Computed values

PrInSe2 in Amm2 / SevenNet-0 (machine-learned potential) (remark: without LO-TO splitting) / highest phonon wavenumber at q = 0 (without LO–TO splitting) 131 cm-1
MgZnPb2As4 in I-4 / vdW-DF2 (remark: without LO-TO splitting) / highest phonon wavenumber at q = 0 (without LO–TO splitting) 266 cm-1
Sc9Hf2Zr in Immm / r²SCAN (remark: without LO-TO splitting) / highest phonon wavenumber at q = 0 (without LO–TO splitting) 209 cm-1
Y2RuNiZn in Imm2 / HSE06 (remark: without LO-TO splitting) / highest phonon wavenumber at q = 0 (without LO–TO splitting) 205 cm-1
MgZn5Te6 in P3m1 / r²SCAN (remark: without LO-TO splitting) / highest phonon wavenumber at q = 0 (without LO–TO splitting) 289 cm-1
BaLu3 in P4/mmm / PBEsol (remark: without LO-TO splitting) / highest phonon wavenumber at q = 0 (without LO–TO splitting) 112 cm-1
titanium ditelluride in P63mc / rVV10 (remark: without LO-TO splitting) / highest phonon wavenumber at q = 0 (without LO–TO splitting) 259 cm-1
Ga2AlBP4 in P3m1 / GFN1-xTB (tight binding) (remark: without LO-TO splitting) / highest phonon wavenumber at q = 0 (without LO–TO splitting) 649 cm-1
LaWN3 in Pmc21, on the lattice of YWN3 / r²SCAN (remark: without LO-TO splitting) / highest phonon wavenumber at q = 0 (without LO–TO splitting) 982 cm-1
Mg3Ta2O8 in R-3m / PBEsol (remark: without LO-TO splitting) / highest phonon wavenumber at q = 0 (without LO–TO splitting) 869 cm-1
Al2NP in R3m, pressure: 2.5 GPa / r²SCAN (remark: without LO-TO splitting) / highest phonon wavenumber at q = 0 (without LO–TO splitting) 675 cm-1
Cu3Si2 in C2/m / PET-OMAD-S (machine-learned potential) (remark: without LO-TO splitting) / highest phonon wavenumber at q = 0 (without LO–TO splitting) 310 cm-1
Ga2SbS4 in I4/m, +2.4% (001) biaxial strain / MACE-MPA-0 (machine-learned potential) (remark: without LO-TO splitting) / highest phonon wavenumber at q = 0 (without LO–TO splitting) 364 cm-1
C15 TiCo2 in Fd-3m / r²SCAN (remark: without LO-TO splitting) / highest phonon wavenumber at q = 0 (without LO–TO splitting) 383 cm-1
Y2BiO2 in I4/mmm, -2.4% (100) biaxial strain / HSE06 (remark: without LO-TO splitting) / highest phonon wavenumber at q = 0 (without LO–TO splitting) 550 cm-1
monoclinic HfO2 in P21/c / r²SCAN (remark: without LO-TO splitting) / highest phonon wavenumber at q = 0 (without LO–TO splitting) 770 cm-1 [experiment: highest zone-centre phonon 773 cm⁻¹ (Raman scattering)]
Na2ThAs2 in P-3m1 / PBEsol+D4+SOC (remark: without LO-TO splitting) / highest phonon wavenumber at q = 0 (without LO–TO splitting) 203 cm-1
Sc3PS2 in Immm / HSE06 (remark: without LO-TO splitting) / highest phonon wavenumber at q = 0 (without LO–TO splitting) 373 cm-1
TiNb3S8 in C2/m / rVV10 (remark: without LO-TO splitting) / highest phonon wavenumber at q = 0 (without LO–TO splitting) 375 cm-1
strontium nitride bromide in R3m / PBEsol (remark: without LO-TO splitting) / highest phonon wavenumber at q = 0 (without LO–TO splitting) 381 cm-1
ordered Pt3Si0.5Ge1.5 in C2/m, uniaxial strain ∥ [100]: +1.6%, transverse dimensions constant / PET-OMAD-S (machine-learned potential) (remark: without LO-TO splitting) / highest phonon wavenumber at q = 0 (without LO–TO splitting) 279 cm-1
gamma′-trinickel aluminide / vdW-DF2 (remark: without LO-TO splitting) / highest phonon wavenumber at q = 0 (without LO–TO splitting) 286 cm-1
TaVSi in Imma / MACE-MPA-0 (machine-learned potential) (remark: without LO-TO splitting) / highest phonon wavenumber at q = 0 (without LO–TO splitting) 412 cm-1
Mg2ScPd3 in P4/mmm, uniaxial strain ε = +3% along [110] / PET-OMAD-S (machine-learned potential) (remark: without LO-TO splitting) / highest phonon wavenumber at q = 0 (without LO–TO splitting) 307 cm-1